DFT results

Compound & Symmetry & System & Functional & Volume [Å3/atom] & measured \\
\hline
ScTiIrGa & #99 & - & OFR2 & 16 & - \\
InSbTe2 & P4/mmm & - & MS-B86bl & 31 & - \\
Y$_{2}$CuLiC & #123 & - & hybrid DFT (HSE06) & 19 & - \\
ordered Ta$_{1.5}$Nb$_{0.5}$Re & #123 & - & SevenNet-0 (machine-learned potential) & 17 & - \\
Mo$_{3}$SnS$_{6}$Se$_{2}$ & #156 & - & r2SCAN+D3(BJ) & 20 & - \\
Mg2CdSe2Te & Cmc21 & -2% uniaxial strain along [100] & DFT-PBEsol & 29 & - \\
InSe & #12 & - & HSE06+D3(BJ) & 28 & - \\
TiIr$_{2}$In & #139 & - & DFT (r2SCAN) & 16 & - \\
PtCoSi & #216 & - & DFT (r2SCAN) & 14 & - \\
Zn$_{2}$N & #58 & - & DFT-PBEsol & 12 & - \\
SrZnCuGe2 & I-4m2 & - & revTPSS & 18 & - \\
FeNi$_{2}$Te$_{4}$ & #12 & +2% biaxial strain parallel to (001) & DFT-PBEsol & 20 & - \\
BeTe & #166 & - & PBEsol+D3(BJ) & 21 & - \\
BiSeBr & #186 & +2.25% biaxial strain parallel to (0001) & vdW-DF3-opt1 & 32 & - \\
La$_{2}$Rh$_{4}$NiPdB$_{2}$ & #139 & - & DFT-PBEsol & 15 & - \\
CuAl2-type Ta$_{2}$Ni & - & +2% biaxial strain parallel to (100) & DFT-PBEsol & 16 & unstrained Ta2Ni (I4/mcm): volume = 15.55 Å³/atom (diffraction) \\
LaLuAg$_{2}$Cu$_{2}$Zn$_{6}$ & #44 & - & DFT-PBEsol & 17 & - \\
ordered Cs$_{0.5}$Rb$_{0.5}$MgP & #99 & - & DFT-PBEsol & 27 & - \\
Ti$_{6}$O & #162 & uniaxially strained by -1% along [11$\bar{2}$0] & hybrid DFT (HSE06) & 15 & unstrained Ti6O (P-31m): volume = 15.43 Å³/atom (diffraction) \\
ZnHfN$_{2}$ & #166 & - & hybrid DFT (HSE06) & 11 & - \\
PdNi2Al & P4/mmm & - & hybrid DFT (HSE06) & 13 & - \\
Hf$_{4}$O$_{2}$AsTe & #187 & - & hybrid DFT (HSE06) & 16 & - \\
TaW$_{2}$Nb$_{2}$ & #139 & - & r2SCAN+SOC & 17 & - \\
β-Lu$_{2}$Si$_{2}$O$_{7}$ & - & - & SevenNet-0 (machine-learned potential) & 13 & volume = 12.51 Å³/atom (293 K, diffraction) \\